How well do first-principles methods describe CsCaCO3F (P-62m)?

Lattice constant c
- calculated, DFT-r2SCAN: 4.558 Å
- lab: 4.54 Å

Volume
- calculated, DFT-r2SCAN: 16.16 Å³/atom
- lab: 16.19 Å³/atom (293 K, diffraction)

Lattice constant a
- calculated, DFT-r2SCAN: 9.3 Å
- lab: 9.3 Å